r²SCAN run on Cl5 Cs4 Tl1 in I4, No. 79, under uniaxial strain of +1.2% in the [100] direction (remark: without LO-TO splitting) finished: highest zone-center phonon = 124 cm-1
PBEsol run on ordered Mg0.6Zn0.4Se in I-4m2, No. 119 (remark: without LO-TO splitting) finished: highest zone-center phonon = 338 cm-1
PET-OMAD-S+D3(BJ) (machine-learned potential) run on Cl4 I2 In1 Na3 in P-1, No. 2, (001) biaxial strain, ε = +1% (remark: without LO-TO splitting) finished: highest zone-center phonon = 245 cm-1
PBEsol run on O4 Sc1 V1 in Cmcm, No. 63 (remark: without LO-TO splitting) finished: highest zone-center phonon = 928 cm-1 [lab value: O4 Sc1 V1 (I41/a): highest zone-centre phonon = 826.1 cm⁻¹ (powder, Raman)]
HSE03 run on Pd1 Y1 in Cmcm, No. 63, under uniaxial strain of -2.4% in the [010] direction (remark: without LO-TO splitting) finished: highest zone-center phonon = 176 cm-1
rVV10 run on S2 Sb1 Te1 in P1, No. 1, keeping the AsTeS2 lattice (remark: without LO-TO splitting) finished: highest zone-center phonon = 309 cm-1
r²SCAN run on Al4 As2 P1 Sb1 in I-4, No. 82 (remark: without LO-TO splitting) finished: highest zone-center phonon = 392 cm-1
PBEsol run on C1 Nb1 in P-6m2, No. 187 (remark: without LO-TO splitting) finished: highest zone-center phonon = 515 cm-1 [lab value: C1 Nb1 (Fm-3m): zone-centre TO phonon = 17 THz (zone-centre optical mode, TO and LO not distinguished)]
HSE06+D3 run on Se2 Si1 in Ibam, No. 72, external pressure of 2 GPa (remark: without LO-TO splitting) finished: highest zone-center phonon = 528 cm-1 [lab value: Se2 Si1 (bulk chain structure of edge-sharing tetrahedra, Ibam) at ambient pressure: highest zone-centre phonon = 515 cm⁻¹ (Raman)]
r²SCAN+D3(BJ) run on Ba2 H2 S1 in P-3m1, No. 164, external pressure of 1.5 GPa (remark: without LO-TO splitting) finished: highest zone-center phonon = 800 cm-1
EAM (force field) run on Al1 Cu1 Ni1 Ti1 in F-43m, No. 216, (001) biaxial strain, ε = +0.5% (remark: without LO-TO splitting) finished: highest zone-center phonon = 255 cm-1
r²SCAN run on fluorite-type SrCl2 in Fm-3m, No. 225, (111) biaxial strain, ε = +1.2% (remark: without LO-TO splitting) finished: highest zone-center phonon = 182 cm-1
EAM (force field) run on NiCu in R-3m (remark: without LO-TO splitting) finished: highest zone-center phonon = 304 cm-1
HSE06 run on Ga3 La1 Sc2 in P4/mmm, No. 123, (001) biaxial strain, ε = -0.8% (remark: without LO-TO splitting) finished: highest zone-center phonon = 226 cm-1
r²SCAN run on Mg1 O1 in P4_2/mnm, No. 136, under uniaxial strain of -1% in the [110] direction (remark: doubtful: differences from other cells or methods may come from unequal k-meshes, smearings or other settings; without LO-TO splitting) finished: highest zone-center phonon = 634 cm-1 [lab value: unstrained Mg1 O1 (rocksalt, Fm-3m): highest zone-centre phonon = 396.5 cm⁻¹ (single crystal, 295 K, infrared reflectance)]
PBEsol run on Br1 F3 Li2 Pd1 in Amm2, No. 38 (remark: without LO-TO splitting) finished: highest zone-center phonon = 444 cm-1
MACE-MPA-0 (machine-learned potential) run on BaLa2SnO6 in R3 (remark: without LO-TO splitting) finished: highest zone-center phonon = 535 cm-1
PBEsol run on ZrMoNiSi3 in Amm2, on the lattice of ZrHfNiSi3 (remark: without LO-TO splitting) finished: highest zone-center phonon = 376 cm-1
HSEsol run on Cu1 In1 Zr1 in P6_3mc, No. 186 (remark: without LO-TO splitting) finished: highest zone-center phonon = 222 cm-1
r²SCAN run on Al2SSe2 in Imm2, on the lattice of Ga2SSe2 (remark: without LO-TO splitting) finished: highest zone-center phonon = 494 cm-1
PBEsol run on Al9 Co2 Sr1 in P6/mmm, No. 191 (remark: without LO-TO splitting) finished: highest zone-center phonon = 472 cm-1
r²SCAN run on N2 O1 Si1 Zr1 in Cc, No. 9 (remark: without LO-TO splitting) finished: highest zone-center phonon = 1032 cm-1
PBEsol run on N4 Nb1 V1 Zr2 in P3m1, No. 156 (remark: without LO-TO splitting) finished: highest zone-center phonon = 661 cm-1
PET-OMat-S+D3(BJ) (machine-learned potential) run on BaCdPH in P63mc (remark: without LO-TO splitting) finished: highest zone-center phonon = 1192 cm-1